[DFT (r2SCAN)] chalcopyrite copper indium diselenide(110) slab: valence band maximum below the vacuum level = 5.11 eV; vs expt.: CuInSe2 (I-42d): ionisation energy 5.65 eV (single crystal, (011) face, photoelectron spectroscopy)
[r2SCAN+rVV10] Cd3AsCl3(001) slab (Pnma, No. 62): valence band maximum below the vacuum level = 6.21 eV